CoPd2Zn (No. 99) / DFT-LDA / volume: 12.7 A^3/atom
Ba2PtCuSb2 (No. 187), (0001) in-plane biaxial strain of +1.5% / r2SCAN meta-GGA / electronic density of states near the Fermi level (within about 0.2 eV): 0.466 states/eV per atom / E_strain: 6.122 meV atom⁻¹ / ⟨σ_∥⟩ (tension positive): 2.137 GPa
Au2CuAs (No. 123) / AM05 / calculated band-gap energy: 0.00 eV
Fe3InSn2 (No. 191) / WC (remark: not the ground state) / formation energy per atom: -0.05 eV atom⁻¹
MgAl10O16 (No. 160), +1.6% uniaxial deformation along [1-100], cell otherwise fixed / HSE06 hybrid DFT / calculated minimum direct energy gap: 6.552 eV / E_strain: 2.745 meV atom⁻¹ / uniaxial tensile stress (negative in compression): 6.376 GPa
W2Mo2CrN5 (No. 187), P3m1 chemical order, 18% hetero-pairs / r2SCAN meta-GGA / electronic density of states near the Fermi level (within about 0.4 eV): 0.640 states/eV per atom / E − E(P3m1 order, 9% unlike pairs): 9.427 meV atom⁻¹
TaW3Se8 (No. 187) / HSE06 hybrid DFT / calculated band-gap energy: 0.00 eV
Pd7Au (No. 225) / GFN1-xTB (tight binding) / single-crystal elastic constant C11: 137.0 GPa / single-crystal elastic constant C12: 145.1 GPa / single-crystal elastic constant C44: 25.57 GPa
Mo3C2 (Cmcm) / DFT-LDA / electronic density of states near the Fermi level (within about 0.2 eV): 0.417 states/eV per atom
Ca2Fe2Cu (No. 71) / r2SCAN meta-GGA (remark: not the ground state) / longitudinal acoustic velocity (polycrystalline average): 4.507 km/s / transverse sound velocity v_t of the polycrystalline aggregate: 2.669 km/s / elastic-constant Debye temperature T_D: 320.7 K
Ga7PAs6 (No. 160), in the Al7PAs6 lattice / r²SCAN+rVV10 / hole effective mass m_h* harmonically averaged over directions: 0.138 m₀
KAgC2 (No. 131) / TASK / calculated band-gap energy: 3.08 eV
MgGeO3 (R3), -3.6% biaxial strain in the (0001) plane / HSE06 hybrid DFT / unit-cell edge length a: 4.796 Å / unit-cell parameter c: 27.08 Å / theoretical density: 5.352 g/cc / nearest-neighbor distance averaged over all atoms: 1.873 Å / minimum distance from O to its nearest neighbors: 1.832 Å / largest O–ligand distance in the first coordination shell: 2.108 Å; vs observed: unstrained MgGeO3 (ilmenite, R-3): density 4.97 g/cm³
Mg5Zr3 (No. 139), (001) in-plane biaxial strain of -3% / DFT (PBEsol) / volume: 21.0 A^3/atom
Fe2Co4AlGe (P4/nmm) / PBEsol+DMFT / calculated band-gap energy: 0.00 eV
Pb2Hg2SeTe3 (P-4m2) / MS1 / formation energy per atom: -0.16 eV atom⁻¹
tetragonal scheelite BiVO4 (No. 88), (001) in-plane biaxial strain of +0.8% / r²SCAN+SOC / volume: 12.8 A^3/atom; vs observed: unstrained BiVO4 (Pbcn): volume 13.44 Å³/atom (diffraction)
Sr2Ti2As2OF2 (No. 139) / r²SCAN+rVV10 / volume: 17.4 A^3/atom
NiRu (No. 221) / RPA@PBEsol (remark: doubtful: it includes the strain energy of another functional's geometry) / formation energy per atom: 0.26 eV atom⁻¹
Ti2PtS6 (No. 164) / r²SCAN+D3(BJ) / single-crystal elastic constant C33: 40.16 GPa / single-crystal elastic constant C44: 16.20 GPa / polycrystalline Poisson's ratio ν (Hill average): 0.222
Sc2AgZn (No. 63) / PET-OMat-S (machine-learned potential) (remark: without LO-TO splitting) / top zone-centre optical mode: 216 cm⁻¹
Rb2TeSeS4 (P1), -1.2% uniaxial strain along [001] / r²SCAN+D3(BJ)-ATM / conduction-band effective mass: 0.87 m₀
Y3Ir (No. 63) / DFT-LDA / electronic density of states near the Fermi level (within about 0.2 eV): 1.210 states/eV per atom
K3LuH2F4 (No. 12) / HSE06 hybrid DFT / calculated band-gap energy: 5.54 eV